Simulation summary

Zr3CN [R-3] | PET-OMat-S (machine-learned potential) | isotropic shear modulus μ (Hill approximation): 94.39 GPa | modulus of elasticity (Hill average): 240.3 GPa | elastic constant C11: 296.7 GPa | elastic constant C12: 117.7 GPa | elastic constant C13: 109.3 GPa | elastic constant C33: 324.0 GPa
BiSnSbTe4, neutral bismuth-on-antimony antisite defect (BiSb) in a sheet, 28-atom simulation cell | HSEsol | theoretical widest gap in the density of states around EF: 1.036 eV | theoretical energy gap between occupied and unoccupied states: 1.036 eV
Li4AlTaO6 [Amm2], (010) surface, 5.2 Å film | PBE0@PBE | valence band maximum below the vacuum level: 6.82 eV
B3NP2 [Imm2], (100)-oriented surface, 9.0 Å thick film | revPBE (remark: doubtful: it includes the strain energy of another functional's geometry) | surface energy per unit area: 0.90 J/m^2
GeSb2Se4 [R-3m], neutral native antimony interstitial (Sb(i)), 28-atom simulation cell | DFT (PBEsol) | maximum atomic displacement in the host lattice: 0.985 Å
alpha-GeSe, free-standing 2D crystal, 2-layer-thick film | HSE06@PBE | conduction band minimum below the vacuum level: 3.30 eV; vs measured: GeSe (Pnma): electron affinity 4.27 eV (ionisation energy less the band gap)
B3 AlSb, (110)-oriented surface, 13.1 Å thick film | DFT (PBE) | theoretical lowest direct band-gap energy E_dir: 1.286 eV; vs measured: bulk AlSb (zincblende, F-43m): smallest direct gap 2.2 eV (300 K)
fluorite-type Ga2Pt [Fm-3m], silicon incorporated on the gallium sublattice (SiGa), on 1 of 16 sublattice sites | vdW-DF-cx (remark: doubtful) | DOS near EF (about ±0.4 eV): 0.431 states/eV per atom
TiSiC2 [P3m1], phosphorus incorporated on the carbon sublattice (PC) (site 6 of 6), on 1 of 24 sublattice sites | HSE06+D3(BJ) | theoretical widest gap in the density of states around EF: 1.197 eV | theoretical energy gap between occupied and unoccupied states: 0.000 eV
Al2In2Sr [Imm2] | PET-OMat-S (machine-learned potential) (remark: without LO-TO splitting) | highest phonon wavenumber at q = 0 (without LO–TO splitting): 286 cm-1
cubic SiP2, neutral phosphorus-site vacancy (VP), 24-atom simulation cell, P-rich chemical potentials | DFT-LDA (remark: doubtful: it includes the strain energy of another functional's geometry) | E_form: 2.14 eV
romarchite (SnO), free-standing 2D crystal, 1-layer | DFT-LDA | theoretical lowest direct band-gap energy E_dir: 3.276 eV; vs measured: bulk SnO (P4/nmm): smallest direct gap 2.27 eV
SiGe [Iba2], (100)-oriented surface, H-passivated thin film, t = 10.2 Å | r2SCAN meta-GGA | slab thickness between the outermost non-H nuclei: 7.955 Å | smallest separation between two non-hydrogen atoms: 2.350 Å
GeP, tellurium incorporated on the phosphorus sublattice (TeP) (site 1 of 3) in a sheet, on 1 of 18 sublattice sites | PBE+D3 (remark: doubtful: it includes the strain energy of another functional's geometry) | substitution energy E_sub: 0.90 eV
NdB6 [Pm-3m] | DFT (PBEsol) (remark: doubtful) | DOS near EF (about ±0.2 eV): 0.963 states/eV per atom
NiFe2 [P-3m1], cobalt incorporated on the nickel sublattice (CoNi), on 1 of 9 sublattice sites | DFT (PBEsol) | DOS near EF (about ±0.4 eV): 1.264 states/eV per atom | net μ_spin per cell: 50.82 Bohr magnetons | max. atomic spin moment ms: 2.402 Bohr magnetons
EuS [Fm-3m], (001)-oriented surface, 5.7 Å thick film | DFT (PBE) | net spin moment: 3.49 μ_B/atom
WHfN2 [P-6m2] | DFT (PBE) | DOS near EF (about ±0.4 eV): 0.189 states/eV per atom
GeSb2SeTe3 [R3m] | rev-vdW-DF2 | a: 4.222 Å | lattice parameter c: 40.68 Å | mass density: 6.170 g/cm³ | average distance from each atom to its closest neighbor: 2.956 Å | avg. interlayer spacing: 13.56 Å
RuZrCaSrO6 [I-4] | HSE06 hybrid DFT | max. atomic spin moment ms: 1.173 Bohr magnetons
TiHfSi4 [Amm2], neutral titanium-site vacancy (VTi), (010) biaxial strain ε = -2.4% (indexed on the ordered crystal's axes), 30 atoms per cell, elemental reference states | DFT (PBE) | E_form: 2.48 eV
Pt2GeSi [P21/m], (010)-oriented surface, 7.3 Å thick film | r2SCAN meta-GGA | WF: 4.80 eV
ZrTaCN [P3m1] | MACE-MPA-0 (machine-learned potential) | isotropic shear modulus μ (Hill approximation): 152.3 GPa | modulus of elasticity (Hill average): 387.2 GPa | elastic constant C11: 525.9 GPa | elastic constant C12: 189.2 GPa | elastic constant C13: 147.5 GPa | elastic constant C33: 517.6 GPa
Cu3InO2 [R-3m] | MACE-MPA-0 (machine-learned potential) | elastic constant C11: 59.46 GPa | elastic constant C12: 50.16 GPa | elastic constant C13: 29.75 GPa | elastic constant C33: 43.29 GPa | elastic constant C44: -4.95 GPa